DFT results

When MoCr2Ge6 (C222) is calculated with GGA-PBE, the lattice parameter along the a axis is 4.764 Å, the cell length b is 8.220 Å, the unit-cell edge length c is 6.682 Å, the density is 8.068 g/cm3, the ⟨d_NN⟩ is 2.591 Å and the minimum atomic pair distance r_min is 2.572 Å.
When O_N (site 2 of 2) in beta-silicon nitride (P63/m) (substitution level 1/16) is calculated with r²SCAN, the lattice parameter along the a axis is 7.626 Å, the unit-cell edge length c is 2.919 Å, the mean dopant–neighbour distance over the 3 closest atoms is 1.809 Å and the atomic volume change ΔΩ/Ω_0 is 0.989 %.
We ran GGA-PBE on In_Pb in Pb2HfTiO6 (P4mm) (substitution level 1/6) and found that its lattice parameter along the a axis is 5.663 Å, its unit-cell edge length c is 4.379 Å, its mean dopant–neighbour distance over the 8 closest atoms is 2.668 Å and its atomic volume change ΔΩ/Ω_0 is 0.060 %.
We ran GGA-PBEsol on ordered ZnSe0.5Te0.5 (Pmn21) and found that its lattice parameter along the a axis is 4.133 Å, its cell length b is 7.158 Å, its unit-cell edge length c is 6.782 Å, its density is 5.583 g/cm3, its ⟨d_NN⟩ is 2.487 Å and its minimum atomic pair distance r_min is 2.440 Å.
We ran PBE+D3(BJ) on Cl_S (site 2 of 2) in Pt2S2SeTe (P3m1) (substitution level 1/8) and found that its lattice parameter along the a axis is 3.769 Å, its unit-cell edge length c is 9.617 Å, its mean dopant–neighbour distance over the 3 closest atoms is 2.582 Å and its atomic volume change ΔΩ/Ω_0 is 1.245 %.
When Cu_Zn (site 3 of 3) in ordered Mg0.4Zn0.6O (Cm) (substitution level 1/9) is calculated with DFT-LDA, the lattice parameter along the a axis is 10.55 Å, the cell length b is 3.200 Å, the unit-cell edge length c is 7.804 Å, the mean dopant–neighbour distance over the 4 closest atoms is 1.957 Å and the atomic volume change ΔΩ/Ω_0 is -0.193 %.
We ran GGA-PBE on Sn2CGe (P-4m2) and found that its lattice parameter along the a axis is 3.965 Å and its unit-cell edge length c is 5.746 Å.
We ran GGA-PBE on TiNbC2 (R-3m) and found that its lattice parameter along the a axis is 3.120 Å, its unit-cell edge length c is 15.25 Å, its density is 6.382 g/cm3, its ⟨d_NN⟩ is 2.198 Å and its minimum atomic pair distance r_min is 2.190 Å.
When S_N in WC-type niobium nitride (25% S doping) is calculated with GGA-PBEsol, the lattice parameter along the a axis is 3.034 Å, the unit-cell edge length c is 2.954 Å, the mean dopant–neighbour distance over the 6 closest atoms is 2.348 Å and the atomic volume change ΔΩ/Ω_0 is 10.98 %.
We ran GGA-PBEsol on BaTaO3 (Pm-3m) and found that its lattice parameter along the a axis is 4.068 Å, its density is 9.037 g/cm3, its ⟨d_NN⟩ is 2.202 Å and its average distance from Ta to its 6 nearest neighbors is 2.034 Å.
We ran GGA-PBE on ordered PdGe0.5Si0.5 (Pmn21) and found that its lattice parameter along the a axis is 3.469 Å, its cell length b is 5.814 Å, its unit-cell edge length c is 6.272 Å, its density is 8.231 g/cm3, its ⟨d_NN⟩ is 2.495 Å and its minimum atomic pair distance r_min is 2.450 Å.
When P_B (site 3 of 4) in Fe3CoB4 (Pm) (6.25% P doping) is calculated with GGA-PBE, the lattice parameter along the a axis is 3.983 Å, the cell length b is 3.009 Å, the unit-cell edge length c is 5.402 Å, the mean dopant–neighbour distance over the 2 closest atoms is 1.982 Å and the atomic volume change ΔΩ/Ω_0 is 2.253 %.
When BaFe2P2 (I4/mmm) is calculated with GGA-PBEsol, the lattice parameter along the a axis is 3.788 Å, the unit-cell edge length c is 12.13 Å, the density is 5.931 g/cm3, the ⟨d_NN⟩ is 2.412 Å and the minimum atomic pair distance r_min is 2.189 Å. As measured, it has a = 3.84, c = 12.442 Å.
When SrMgF4 (Cmc21) is calculated with GGA-PBE, the lattice parameter along the a axis is 3.979 Å, the cell length b is 14.79 Å, the unit-cell edge length c is 5.693 Å, the density is 3.727 g/cm3, the ⟨d_NN⟩ is 2.076 Å and the minimum atomic pair distance r_min is 1.970 Å. Measurements on SrMgF4 (Cmcm) find a density of 3.9 g/cm³ (X-ray density, X-ray powder diffraction).
We ran DFT-LDA on a (110) film of SiO2 (about 12 Å thick) and found that its lattice parameter along the a axis is 4.961 Å, its cell length b is 12.31 Å, its ⟨d_NN⟩ is 1.590 Å and its thickness t measured between outermost atomic centres is 11.04 Å.
When cubic strontium titanate is calculated with GGA-PBE, the lattice parameter along the a axis is 3.938 Å. As measured, it has a = 3.92 Å (perovskite, cubic perovskite cell).
We ran GGA-PBEsol on Ruddlesden-Popper Ba2ZrO4 and found that its lattice parameter along the a axis is 4.181 Å and its unit-cell edge length c is 13.44 Å. As measured, it has a = 4.205, c = 13.587 Å (diffraction).
When N_O (3-fold site) in MgPbSn2O6 (R3) (substitution level 1/18) is calculated with GGA-PBE, the lattice parameter along the a axis is 5.571 Å, the unit-cell edge length c is 14.99 Å, the mean dopant–neighbour distance over the 3 closest atoms is 2.151 Å and the atomic volume change ΔΩ/Ω_0 is -0.168 %.
When rhombohedral arsenic is calculated with PBE+D3(BJ), the lattice parameter along the a axis is 3.787 Å, the unit-cell edge length c is 10.10 Å, the density is 5.952 g/cm3, the ⟨d_NN⟩ is 2.535 Å and the average interlayer spacing is 3.366 Å. In experiments on As (R-3m), a = 3.76, c = 10.547 Å (299 K, diffraction) and the density is 5.727 g/cm³ (α, 293 K).
When Zr_Ta in TaWMo2 (P2/m) (12.5% Zr doping) is calculated with GGA-PBEsol, the lattice parameter along the a axis is 2.767 Å, the cell length b is 4.460 Å, the unit-cell edge length c is 5.266 Å, the mean dopant–neighbour distance over the 8 closest atoms is 2.776 Å and the atomic volume change ΔΩ/Ω_0 is 0.467 %.
When Sb substituting for Te in 2H-MoTe2 (P63/mmc) (1 in 16) is calculated with rev-vdW-DF2, the lattice parameter along the a axis is 3.529 Å, the unit-cell edge length c is 13.91 Å, the mean dopant–neighbour distance over the 3 closest atoms is 2.776 Å and the atomic volume change ΔΩ/Ω_0 is -1.240 %.
When GeSi3O8 (C2) is calculated with GGA-PBEsol, the lattice parameter along the a axis is 7.109 Å, the cell length b is 7.102 Å, the unit-cell edge length c is 7.003 Å, the density is 2.676 g/cm3, the ⟨d_NN⟩ is 1.634 Å and the average distance from Ge to its 4 nearest neighbors is 1.742 Å.
When Cl substituting for O in Ni3O4 (I41/amd) (1 in 16) is calculated with GGA-PBEsol (remark: doubtful), the lattice parameter along the a axis is 5.745 Å, the unit-cell edge length c is 8.137 Å, the mean dopant–neighbour distance over the 4 closest atoms is 2.240 Å and the atomic volume change ΔΩ/Ω_0 is 3.768 %.
When InAlAsSb (R3m) is calculated with GGA-PBE, the lattice parameter along the a axis is 4.395 Å and the unit-cell edge length c is 21.42 Å.